We ran LDA on a neutral vacant C site (2-fold site) in rhombohedral B₄C [R3̄m, rhombohedral] (60-atom cell, C-rich) (remark: doubtful: it includes the strain energy of another functional's geometry) and found that its formation energy is 0.69 eV.

When NiCo₂RuSi₈ [Cm, monoclinic] is calculated with GGA-PBE, the formation energy is -0.37 eV/atom.

We ran r²SCAN+D3(BJ) on 1T-PtS₂ and found that its volume is 18.5 Å³/atom. In the lab, it shows a volume of 18.26 Å³/atom (diffraction).

We ran PW91 on ZrTi3Li4 [I4mm] and found that its density of states within about 0.4 eV of the Fermi level is 0.789 states/eV per atom, its shear modulus (Hill average) is 17.39 GPa, its Young's modulus (Hill average) is 44.73 GPa, its highest zone-centre vibration of the computed cell is 377.5 cm⁻¹, its energy of mixing from ZrLi and TiLi in the P4/nmm structure is 14.48 meV/atom and its Poisson's ratio (Hill average) is 0.286.

When S substituting for Br in ordered CsCl₀.₅Br₀.₅ [P4/mmm, tetragonal] (under +1.2% of biaxial strain in the (001) plane, 25% S) is calculated with PBE+D4, the net spin moment of the cell is 1 μB and the largest spin moment on one atom is 0.489 μB.

When low cristobalite (SiO₂) is calculated with rigid-ion Morse (force field), the volume is 13.3 Å³/atom. Experiment gives it a volume of 14.27 Å³/atom (diffraction).

We ran PBE+D3(BJ) on a 2D sheet of CuSnO₂ [P4mm, tetragonal] (1 layer) (remark: doubtful) and found that its cleavage energy is 0.38 J/m2.

We ran r²SCAN+D4 on a (110)-oriented surface of rocksalt RbBr (9.9 Å film) and found that its ionization energy is 5.72 eV.

We ran optB88-vdW on a 2D sheet of BiSnSbTe₄ [R3m, rhombohedral] (1 layer) and found that its cleavage energy is 0.37 J/m2.

We ran revPBE on a 2D sheet of CrI₂Cl and found that its net magnetic moment is 0.75 μB/atom.

We ran vdW-DF-C09 on a neutral vacant O site (site 1 of 2) in Pb₂Sr₂O₃S [Fmm2, orthorhombic] (32-atom cell, from the pure elements) and found that its formation energy is 3.66 eV.

When a neutral Sn self-interstitial in wurtzite SnC (36-atom cell, C-rich) is calculated with r²SCAN (remark: doubtful: it includes the strain energy of another functional's geometry), the formation energy is 7.61 eV.

When a (112̄0)-oriented surface of CeSrO₃ [P3m1, trigonal] (7.7 Å film) is calculated with HSE, the theoretical smallest direct gap is 3.639 eV.

When a (110)-oriented surface of MgSr [Pm3̄m, cubic] (11.8 Å film) is calculated with LDA, the density of states within about 0.2 eV of the Fermi level is 1.032 states/eV per atom.

When a 2D sheet of ordered GaTe₀.₅Se₀.₅ [P6₃mc, hexagonal] (2 layers) is calculated with HSE06@PBE (remark: doubtful), the electron affinity is 3.58 eV.

When ordered Mg₀.₅Zn₀.₅Se [P3m1, trigonal] is calculated with GGA-PBE (remark: without LO-TO splitting), the highest zone-center phonon frequency is 281 cm-1.

When ordered In₀.₇₅Ga₀.₂₅Se [P3m1, trigonal] is calculated with PBE+D3(BJ), the lattice constant a is 3.960 Å and the lattice constant c is 16.55 Å.

We ran HSE06@PBE on the (100) surface of MgSiO3 [C2/m] (12.6 Å film) and found that its ionization energy is 9.10 eV.

When GaInP₆O₁₈ [P1, triclinic] is calculated with LDA (remark: doubtful: it includes the strain energy of another functional's geometry), the energy of mixing from InP3O9 and GaP3O9 in the Cc structure is 0.739 meV/atom.

When Ni₃Fe₂Mn [Pmmm, orthorhombic] is calculated with PET-OMat-S (machine-learned potential), the bulk modulus is 97 GPa.

We ran r²SCAN on Cl substituting for O (next to 1 Fe and 1 Nb) in NbFeBa₂O₆ [P4/mmm, tetragonal] (16.7% Cl) (remark: not the ground state; doubtful: a label or description may not fit the structure that was computed) and found that its mean distance from the doped site to its 2 nearest neighbours is 2.954 Å.

When a (101̄1)-oriented surface of rhombohedral TiCdO₃ (13.0 Å film) is calculated with PET-OMat-S (machine-learned potential), the surface energy is 0.90 J/m2.

We ran GGA-PBE on a neutral vacant Si site (site 1 of 2) in ordered Ge₁.₅Si₁.₅N₄ [C2, monoclinic] (28-atom cell, from the pure elements) and found that its formation energy is 9.80 eV.

We ran LDA on a neutral vacant B site in B₂PAs [P4̄m2, tetragonal] (32-atom cell) (remark: doubtful: the moment doesn't fit the electron count, so bands are partly filled on this k-mesh) and found that its theoretical widest gap near the Fermi level is 0.456 eV and its theoretical gap between filled and empty levels is 0.000 eV.